At the DFT-PBEsol level, delta′-NbN (P63/mmc) (+0.75% uniaxial strain along [1-100]) shows a lowest zone-center optical phonon frequency (negative if imaginary) of 173.2 cm⁻¹. At the SevenNet-l3i5 (machine-learned potential) level, Ga2Ag2Ba (I4/mmm, No. 139) (remark: doubtful: it relaxed to a cell whose proportions differ from the given one's by over 8%) shows a C44 of 19.59 GPa, a Hill-averaged Poisson ratio of 0.360, a longitudinal wave velocity of the polycrystalline aggregate of 3.214 km s⁻¹, a polycrystalline transverse sound velocity of 1.504 km s⁻¹ and a Debye temperature from elastic constants of 174.5 K. According to DFT (LDA), InGa2Rh (I-4m2, No. 119) has a density of electronic states g(E) within roughly 0.2 eV on either side of the Fermi level of 0.613 states/eV per atom and a mean Fermi velocity ⟨vF⟩ of 4.595 10⁵ m/s. At the DFT (LDA) level, AuTeH (P-1) shows a density of electronic states g(E) within roughly 0.2 eV on either side of the Fermi level of 0.116 states/eV per atom. According to AM05, ordered Hf0.75Zr0.25VGe (I4mm, No. 107) (remark: doubtful: it includes the strain energy of another functional's geometry) has a formation enthalpy of -0.70 eV per atom. At the GAM level, Cu3Au-type Pt3V (uniaxial strain ∥ [001]: -3%) shows a mean atomic volume of 15.1 Å3/atom. As measured, unstrained Pt3V (Pm-3m) has a volume of 14.59 Å³/atom (diffraction). At the DFT-HSE06 level, AlGaS2Se (Cm, No. 8) (uniaxial strain ∥ [010]: +1.2%) shows a calculated band gap of 2.97 eV. According to DFT (LDA), wurtzite aluminium phosphide (P6_3mc, No. 186) (under biaxial strain of +2% in the (0001) plane) has a mean atomic volume of 20.6 Å3/atom. At the DFT-r2SCAN level, ordered PbZr0.5Ti0.5O3 (Cm, No. 8) (under biaxial strain of -4.5% in the (010) plane) shows a calculated band gap of 2.58 eV. At the PET-OMat-S (machine-learned potential) level, Hf2Zr2TiCrN6 (C2) (remark: not the ground state) shows a Voigt–Reuss–Hill shear modulus of 122.3 GPa, a VRH Young's modulus of 312.2 GPa, an ω_max(Γ) of the simulation cell of 577.4 cm⁻¹, an energy of mixing ΔE_mix (reference states: HfZrTiN3 and HfZrCrN3, both in space group Imm2) of 11.02 meV per atom, a Hill-averaged Poisson ratio of 0.276 and a longitudinal wave velocity of the polycrystalline aggregate of 6.631 km s⁻¹. At the DFT-r2SCAN level, Ni2V (Cmcm, No. 63) (at the lattice parameters of NbNi2) shows a density of electronic states g(E) within roughly 0.4 eV on either side of the Fermi level of 0.833 states/eV per atom and an ω_max(Γ) of the simulation cell of 224.8 cm⁻¹. According to GW (G0W0 from r2SCAN), Hg2Cd5S6Se (Imm2, No. 44) has a calculated band gap of 0.98 eV. According to DFT-PBEsol, InAl2Sb3 (Pmn21) (remark: without LO-TO splitting) has a top zone-centre optical mode of 322 cm⁻¹. According to DFT-PBEsol, AlNb3C2N2 (P3m1, No. 156) has a lattice parameter a of 3.244 Å, a unit cell dimension c of 11.23 Å, a ρ_calc of 5.806 g/cm^3 and an average distance from each atom to its closest neighbor of 1.980 Å. At the DFT-PBEsol level, RhIrP2S2 (P2_1, No. 4) shows a polycrystalline transverse sound velocity of 3.977 km s⁻¹ and a Debye temperature from elastic constants of 534.5 K. According to DFT-HSE06, Rh2CdGa3 (Fmmm) has a calculated band gap of 0.00 eV.